We ran GFN1-xTB (tight binding) on W3Se5Te [Cm, #8] (remark: doubtful: it relaxed to a cell whose proportions differ from the given one's by over 8%) and found that its hole mass (harmonic mean over directions) is 0.898 m_e.
When a Sc dopant on a Nb site (3-fold site) in Nb4Ba5O15 [P-3m1, #164] (sublattice concentration 1/4) is calculated with r2SCAN, the lattice constant a is 5.801 Å, the lattice constant c is 12.01 Å, the mean distance from the doped site to its 3 nearest neighbours is 2.051 Å and the change in volume per atom is 1.282 %.
When a substitutional P dopant (site 1 of 2) in C [R-3m, #166] (sublattice concentration 1/64) is calculated with optB88-vdW (remark: doubtful: it includes the strain energy of another functional's geometry), the substitution energy is 3.48 eV.
When Mo substituting for Zr (8-fold site) in Zr5Si3N [P63/mcm] (1 in 20) is calculated with PBEsol, the substitution energy is 0.23 eV.
We ran HSE06 on the (100) face of Fe2YBSi [I4mm, #107] (slab thickness = 5.6 Å) and found that its work function is 3.96 eV.
When Nb2CSi [P63/mmc, #194] is calculated with vdW-DF2, the density of states within about 0.2 eV of the Fermi level is 0.360 states/eV per atom.
When Hf3TiGa2Si4 [Cm] is calculated with r2SCAN, the density is 8.510 g/cm³, the mean distance to the nearest neighbour is 2.537 Å, the lattice constant a is 8.452 Å, the lattice constant b is 5.745 Å, the lattice constant c is 7.487 Å and the β of the conventional cell is 116.3 °.
We ran r2SCAN on Zn8Ir4Sr [C2/m, #12] and found that its density of states within about 0.4 eV of the Fermi level is 0.384 states/eV per atom.
We ran r2SCAN on Sc substituting for Ba in Ba2LaTaO6 [R-3] (1 in 8) and found that its net spin moment of the cell is 1 μB and its largest spin moment on one atom is 0.323 μB.
We ran r2SCAN on neutral antisite Cu on the Ga sublattice in GaCuPdIr [F-43m, #216] (32 atoms per supercell) and found that its mean outward shift of the defect site's first shell of neighbours is 0.014 Å and its largest shift of a host atom is 0.037 Å.
We ran HSE12 on the (110) face of AlIn2P3 [Cmc21, #36] (slab thickness = 11.9 Å) and found that its ionization energy is 6.03 eV.
When Br substituting for Te (site 1 of 2) in Zn4S2SeTe [P3m1] (1 in 8) is calculated with r2SCAN, the lattice constant a is 3.990 Å, the lattice constant c is 26.21 Å, the mean distance from the doped site to its 4 nearest neighbours is 2.711 Å and the change in volume per atom is 0.302 %.
When Hg3ZnPd4La2 [C222, #21] is calculated with r2SCAN, the mean distance from Hg to its 8 nearest neighbours is 2.884 Å.
We ran HISS on the (11-20) face of SnAgLu [P63mc, #186] (slab thickness = 9.2 Å) (remark: doubtful: it includes the strain energy of another functional's geometry) and found that its surface energy is 1.20 J/m2.
We ran r2SCAN+rVV10 on ScGaAl8N10 [C2/m] (remark: doubtful: it includes the strain energy of another functional's geometry) and found that its energy of formation is -1.48 eV/atom.
We ran HSE06 on the (100) face of ThCr2Si2-type Co2SrSi2 [I4/mmm, #139] (slab thickness = 5.8 Å) and found that its work function is 3.56 eV.
When an Ir dopant on a Se site (site 1 of 2) in γ-GaSe [R3m, #160] (sublattice concentration 1/14) is calculated with rVV10, the calculated widest gap near the Fermi level is 0.727 eV and the calculated gap between filled and empty levels is 0.000 eV. Experiment gives undoped GaSe (R3m) a band gap of 2.1 eV (Photoluminescence).
We ran OFR2 on a neutral vacant F site in TcLiF6 [Fm-3m, #225] (32 atoms per supercell) (remark: doubtful: the average over energy may be far from the value at the Fermi level itself, and can even change the other way) and found that its density of states within about 0.4 eV of the Fermi level is 1.021 states/eV per atom.
When Ga2ZnPt2 [P-3m1, #164] is calculated with MS-PBEl (remark: doubtful: it includes the strain energy of another functional's geometry), the energy of formation is -0.61 eV/atom.
When the (100) face of Ag4Pd5 [I4/mmm, #139] (slab thickness = 16.8 Å) is calculated with PET-MAD-S 1.6 (machine-learned potential), the surface energy is 1.52 J/m2.
We ran r2SCAN on a neutral vacant La site (site 4 of 5) in In3La12Mg [P4/mmm, #123] (supercell size: 32 atoms, reference: pure elements) and found that its defect formation energy is 1.29 eV.
When a neutral vacant P site (site 1 of 6) in Ga5In2P6As [P1, #1] (supercell size: 42 atoms, reference: pure elements) is calculated with HSE06 (remark: doubtful: it includes the strain energy of another functional's geometry), the defect formation energy is 3.12 eV.
We ran HSE06 on In2Cu7FeMg2 [P21, #4] (middle impurity pair) (remark: doubtful: it includes the strain energy of another functional's geometry) and found that its interaction energy of the pair (negative for attraction) is -0.045 eV.
When the (11-20) face of Ta4C2N [R-3m, #166] (slab thickness = 6.2 Å) is calculated with BEEF-vdW, the work function is 4.02 eV.
We ran HSE06 on CaIn2Ge2 [P-3m1] and found that its calculated band gap is 0.00 eV.
We ran AM05 on a neutral Mg vacancy in MgGa2SnN4 [Pm] (32-atom cell) (remark: doubtful) and found that its calculated widest gap near the Fermi level is 0.521 eV.
When the (001) face of SnScTe [P4/nmm, #129] (slab thickness = 8.8 Å) is calculated with HSE06, the density of states within about 0.2 eV of the Fermi level is 0.511 states/eV per atom.
When the (010) face of In2Au6Pd [C2/m, #12] (slab thickness = 6.2 Å) is calculated with HSEsol, the work function is 4.77 eV.
When a Se dopant on a Cl site (3-fold site) in Mn3Na2Cl8 [R-3m, #166] (sublattice concentration 1/16) is calculated with TASK, the net spin moment of the cell is 29 μB and the largest spin moment on one atom is 4.633 μB.
When AlPtCoMn [F-43m, #216] is calculated with PBEsol, the density of states within about 0.4 eV of the Fermi level is 0.327 states/eV per atom, the spin polarisation near the Fermi level is 32.88 % and the largest spin moment on one atom is 3.309 μB.
When O substituting for F in Li2TiF6 [P-31m] (2.78% O) is calculated with PBEsol, the lattice constant a is 4.893 Å, the lattice constant c is 4.432 Å, the mean distance from the doped site to its 3 nearest neighbours is 1.998 Å and the change in volume per atom is 0.316 %.
When the (010) surface of Fe3B [Pnma] (13.0 Å film) is calculated with HSE06 (remark: doubtful: it includes the strain energy of another functional's geometry), the surface energy is 2.40 J/m2.